First-principles data

| Formula | Space group | measured | Functional | Result |
|---|---|---|---|---|
| BiSc(BO3)2 | No. 148 | - | HSE06 | theoretical direct band gap 5.34 eV |
| LiNi2H3P4O14 | No. 9 | - | r²SCAN+U | theoretical direct band gap 4.59 eV |
| CuNbO3F | No. 2 | - | HSE06 | theoretical direct band gap 3.73 eV |
| Ba3AlSb3 | Cmce | - | HSE06 | theoretical direct band gap 1.00 eV |
| alpha-PbO2-type magnesium difluoride | - | MgF2 (P42/mnm): band gap 12.0 eV | HSE06 | theoretical direct band gap 9.66 eV |
| Fe3O2(O2)3 | No. 166 | - | HSE06 | theoretical direct band gap 0.07 eV; density ρ 4.13 g cm⁻³; decomposition energy ΔEd (compound minus competing phases) 361 meV atom⁻¹ |
| Pb4Te3Se | P2/c | - | r²SCAN+rVV10 | theoretical direct band gap 0.81 eV |
| chalcopyrite copper indium disulfide | No. 122 | band gap 1.55 eV (bulk) | r²SCAN+rVV10 | theoretical direct band gap 0.36 eV |
| BaAgP | No. 194 | - | HSE06 | theoretical direct band gap 1.10 eV |
| Sc2TeSe2 | No. 71 | - | HSE06 | theoretical direct band gap 2.09 eV; theoretical Eg (with SOC) 1.27 eV |
| CuMn2(PO4)2 | No. 2 | - | r²SCAN+U | theoretical direct band gap 1.10 eV |
| vanadium tetraphosphide | No. 15 | - | r2SCAN | theoretical direct band gap 0.54 eV |
| Tl2BaTe2 | No. 166 | - | HSE06 | theoretical direct band gap 2.22 eV; theoretical Eg (with SOC) 1.56 eV |
| YPaO4 | No. 141 | - | HSE06 | theoretical direct band gap 4.70 eV |
| NaYMgWO6 | No. 4 | - | HSE06 | theoretical direct band gap 5.13 eV |
| SbAs3Te6 | No. 8 | - | HSE06 | theoretical direct band gap 0.74 eV |
| CuMnGaSe3 | No. 122 | - | HSE06 | theoretical direct band gap 1.92 eV |
| Li2MnH4 | No. 65 | - | HSE06 | theoretical direct band gap 2.18 eV |
| Ag2ZnSiTe4 | I-4 | - | HSE06+D3 | theoretical direct band gap 1.73 eV; theoretical Eg (with SOC) 1.52 eV; density ρ 5.98 g cm⁻³; decomposition energy ΔEd (compound minus competing phases) 5 meV atom⁻¹ |
| Rb2TeSe4 | No. 12 | - | HSE06 | theoretical direct band gap 1.79 eV; theoretical Eg (with SOC) 1.63 eV |
| Cr5O12 | No. 60 | - | HSE06 | theoretical direct band gap 3.27 eV; density ρ 3.66 g cm⁻³; decomposition energy ΔEd (compound minus competing phases) 103 meV atom⁻¹ |
| vanadia | No. 12 | V2O5 (Pmmn): smallest direct gap 2.3 eV (powder, diffuse reflectance) | HSE06 | theoretical direct band gap 3.31 eV |
| La2CuFeO6 | No. 14 | - | HSE06 | theoretical direct band gap 1.60 eV |
| antifluorite Na2Se | Fm-3m | - | HSE06 | theoretical direct band gap 3.05 eV |